Calculated properties

Formula  Space group  Case  Functional  Remark  Result  experiment
Ca3As2P  P-62m, #189  +1.5% strain along the [0001] axis, no transverse cell relaxation  r²SCAN  without LO-TO splitting  top zone-centre optical mode 403 cm⁻¹  -
Sr2LaRuO6  R-3  -  r²SCAN  not the ground state  net spin moment 0.30 Bohr magnetons per atom  -
LaHfTaO6  P4_2nm, #102  -  DD-r2SCANH  -  calculated direct gap Eg,dir 5.693 eV  -
Rb2SrCd2S4  C2/m  +1% biaxial strain in the (001) plane  HSE06  -  calculated direct gap Eg,dir 2.717 eV  -
K2Cd2OSe2  C2/m, #12  (010) in-plane biaxial strain of +1.5%  r²SCAN  -  average volume per atom 26.0 A^3/atom  -
zinc-blende gallium(III) nitride  F-43m, #216  (110) in-plane biaxial strain of +1%  r²SCAN  -  D_calc 5.989 g cm⁻³; average nearest-neighbour interatomic distance 1.957 Å; shortest Ga–neighbor distance in the first coordination shell 1.957 Å; longest Ga–neighbour distance in the first coordination sphere 1.965 Å; perpendicular strain ε⊥ along the (110) normal -0.519 %  unstrained GaN (zinc blende, F-43m): density 6.02 g/cm³ (300 K, X-ray density)
ZrMoC  P31m  -  r²SCAN  -  N(E) within ~0.2 eV of EF 0.572 states/eV per atom  -
Ga4NAs2P  R3m, #160  -  HSE06  -  average volume per atom 19.3 A^3/atom  -
TaWCo4  Cmmm, #65  in the TaWMo4 lattice  r²SCAN  doubtful  lowest zone-center optical phonon frequency (negative if imaginary) 81.30 cm⁻¹  -
Sc7GaN8  I4/mmm  on the lattice of Sc7InN8  HSE06  -  average nearest-neighbour interatomic distance 2.230 Å; ⟨d⟩ from the Ga site to its 6 NNs 2.239 Å  -
HfRuCoZn  F-43m, #216  in the HfRuCoAl lattice  r²SCAN  -  N(E) within ~0.2 eV of EF 0.890 states/eV per atom; average vF 3.092 10⁵ m/s; spin polarisation of the electronic states near the Fermi level -31.08 %; maximum spin magnetic moment on a single atom 0.436 Bohr magnetons; direction-averaged Drude plasma frequency 4.427 eV; directionally averaged resistivity–mean free path product 9.641 10⁻¹⁶ Ω m²  -
YPb2  Cmcm  +0.75% biaxial strain in the (100) plane  r²SCAN  -  unit-cell edge length a 4.497 Å; unit-cell edge length b 16.94 Å; lattice constant c 4.528 Å; D_calc 9.692 g cm⁻³; average nearest-neighbour interatomic distance 3.199 Å; shortest Y–neighbor distance in the first coordination shell 3.236 Å  YPb2 (Cmcm): a = 4.55, b = 16.46, c = 4.45 Å (diffraction, on the paper's own axes)
stannite Cu2HgGeS4  I-42m  -  r²SCAN  -  calculated band-gap energy 0.31 eV  Cu2HgGeS4 (high-temperature orthorhombic, Pmn21): band gap 1.6 eV
NiAuAg2  R3m, #160  -  HISS  doubtful  net spin moment 0.26 Bohr magnetons per atom  -
PtPd3  Cmmm, #65  -  LDA  -  N(E) within ~0.2 eV of EF 1.937 states/eV per atom; average vF 2.824 10⁵ m/s  -
Nb4Ta4SiGe3  Amm2  -  r²SCAN  -  formation energy -0.40 eV per atom  -
Re6AlGe  Pm-3  -  MACE-MPA-0 (machine-learned potential)  without LO-TO splitting  top zone-centre optical mode 295 cm⁻¹  -
HgGaI4  P-1, #2  -  rVV10  -  average volume per atom 38.6 A^3/atom  -
CaZnAsH  R-3m  -  r²SCAN  -  CBM effective mass 0.47 m0  -
InAl3P3As  Amm2, #38  under 2 GPa  HSE06  -  calculated band-gap energy 1.52 eV  -
Ba2AgAs  R-3m, #166  -  PBEsol  -  B0 23 GPa  -
Cu2SiS2Se  Imm2, #44  -  PBEsol+D3(BJ)  -  calculated band-gap energy 0.29 eV  -
BiSbIn2O6  Pmn21  +2% uniaxial strain along [001]  PET-OMat-S (machine-learned potential)  -  average volume per atom 14.2 A^3/atom  -
K2ZnO2  I4/mmm, #139  -  mBJ  doubtful  hole effective mass mh* harmonically averaged over directions 3.304 m0  -
BaYPt2  P4/mmm, #123  -  PET-MAD-S 1.6 (machine-learned potential)  -  B0 67 GPa  -
WCo2Ni  P4/mmm  on the lattice of TiCo2Ni  r²SCAN  without LO-TO splitting  top zone-centre optical mode 275 cm⁻¹  -
WC-type molybdenum phosphide  -  (11-20) in-plane biaxial strain of -3%  r²SCAN  -  average volume per atom 13.9 A^3/atom  unstrained MoP (P-6m2): volume 14.35 Å³/atom (diffraction)
TaGe  I4_1md, #109  -  PBEsol  without LO-TO splitting  top zone-centre optical mode 262 cm⁻¹  -
In4GeSb2Te  I-42m, #121  -  HSE06  -  calculated band-gap energy 0.32 eV  -
CdZnOS  P4/nmm, #129  -  v2-sregTM  -  N(E) within ~0.2 eV of EF 0.214 states/eV per atom  -
MgMn2Zn4O7  R3m  -  r²SCAN  not the ground state  net spin moment 0.71 Bohr magnetons per atom  -
Pd4Ni  I4/mmm, #139  +2% strain along the [110] axis, no transverse cell relaxation  MEAM (force field)  -  energy difference ΔE with respect to the unstrained lattice 4.008 meV atom⁻¹; uniaxial tensile stress (negative in compression) 4.462 GPa  -